{"compound": "orthorhombic CdPbSSe", "space_group": "Pmm2", "method": "PBE", "formation energy from the elements [eV per atom]": -0.5}
{"compound": "cubic Hg4Se3Te", "space_group": "P-43m", "method": "PET-OMat-S (machine-learned potential)", "lowest zone-center optical phonon frequency (negative if imaginary) [cm^-1]": 19.61}
{"compound": "orthorhombic GaH2ScTe2", "space_group": "Pmm2", "method": "optB88-vdW", "remark": "doubtful: the k-mesh, or the interpolation on it, may be too coarse", "density of states N(E) averaged over approximately EF ± 0.2 eV [states/eV per atom]": 0.210}
{"compound": "tetragonal Co2CuNi", "space_group": "I4/mmm", "method": "PBEsol", "net spin moment [μ_B/atom]": 0.9}
{"compound": "hexagonal CoMg3Si5Zn9", "space_group": "P-62m", "method": "PBE", "formation energy from the elements [eV per atom]": 0.0}
{"compound": "GaInTe2", "system": "2D sheet", "method": "GLLB-SC", "remark": "doubtful: the result may have an error that comes from the set-up or the analysis", "conduction-band effective mass [m_e]": 0.20}
{"compound": "cubic O6PbSrTi2", "space_group": "Fm-3m", "system": "-1% strain applied along the [001] axis", "method": "PET-MAD-S 1.6+D3(BJ) (machine-learned potential)", "mean atomic volume [Å3/atom]": 12}
{"compound": "rhombohedral F3Fe", "space_group": "R-3c", "method": "HSE03", "net spin moment [μ_B/atom]": 0.0}
{"compound": "trigonal Al3As5Ga3Sb", "space_group": "P3m1", "system": "under biaxial strain of +2% in the (0001) plane, other dimensions fixed", "method": "PET-OMat-S (machine-learned potential)", "strain energy per atom [meV atom⁻¹]": 8.979, "mean in-plane stress (negative in compression) [GPa]": 2.734}
{"compound": "RbMnZrF7", "space_group": "Cmcm", "method": "PBE+U", "mean atomic volume [Å3/atom]": 16, "measured": "RbMnZrF7 (P21/m): volume = 15.07 Å³/atom (293 K, diffraction)"}
{"compound": "SrZnOTe", "space_group": "Cmcm", "method": "LDA", "computed electronic band gap [eV]": 1.2}
{"compound": "monoclinic Co2O4PdPt", "space_group": "C2/m", "system": "under biaxial strain of +3% in the (100) plane", "method": "PBEsol", "longest Co–neighbour distance in the first coordination sphere [Å]": 1.913, "strain perpendicular to the (100) plane [%]": -1.582}
{"compound": "tetragonal As2Ga3P", "space_group": "I-4m2", "method": "PBEsol", "formation energy from the elements [eV per atom]": -0.3}
{"compound": "KNbS3", "space_group": "R3m", "method": "SevenNet-0 (machine-learned potential)", "formation energy from the elements [eV per atom]": -1.0}
{"compound": "hexagonal AcN", "space_group": "P63mc", "system": "under biaxial strain of +0.75% in the (0001) plane", "method": "r2SCAN", "length of lattice vector a [Å]": 4.319, "lattice parameter c [Å]": 6.190, "theoretical density [g/cm^3]": 8.007, "mean nearest-neighbour (NN) spacing [Å]": 2.551, "shortest bond length from N to its first coordination sphere [Å]": 2.551, "longest N–neighbour distance in the first coordination sphere [Å]": 2.552}
{"compound": "Zr3Si3N8", "space_group": "R3", "system": "+1% uniaxial strain along [0001]", "method": "MACE-MPA-0+D3(BJ) (machine-learned potential)", "mean atomic volume [Å3/atom]": 12}
{"compound": "cubic Ru3Ta", "space_group": "Pm-3m", "method": "r2SCAN+rVV10", "mean atomic volume [Å3/atom]": 14}
{"compound": "2H-AlP", "system": "under biaxial strain of +2% in the (0001) plane, other dimensions fixed", "method": "MACE-MPA-0 (machine-learned potential)", "lowest zone-center optical phonon frequency (negative if imaginary) [cm^-1]": 113.1}
{"compound": "Sr2SnPbO6", "space_group": "I4/m", "method": "LDA", "harmonic mean of the directional hole effective masses [m_e]": 1.742, "relative total energy (Pmm2 phase taken as zero) [meV atom⁻¹]": -92.08}
{"compound": "FeCoPdNi", "space_group": "Pmmm", "method": "PBEsol", "mean atomic volume [Å3/atom]": 12}
{"compound": "tetragonal FeNiPt2", "space_group": "P4/mmm", "system": "under biaxial strain of +2% in the (110) plane", "method": "PBEsol", "strain perpendicular to the (110) plane [%]": -1.316}
{"compound": "orthorhombic Ge4Mo3Si4V", "space_group": "Imm2", "method": "SevenNet-0 (machine-learned potential)", "B0 [GPa]": 179}
{"compound": "Hf4Zr3Sn", "space_group": "Pmm2", "method": "PBEsol", "length of lattice vector a [Å]": 3.192, "lattice parameter b [Å]": 10.07, "lattice parameter c [Å]": 5.418, "theoretical density [g/cm^3]": 10.55, "mean nearest-neighbour (NN) spacing [Å]": 3.079, "shortest bond length from Hf to its first coordination sphere [Å]": 3.053}
{"compound": "trigonal Ge2Pt7Si2", "space_group": "P3m1", "method": "PBEsol", "formation energy from the elements [eV per atom]": -0.4}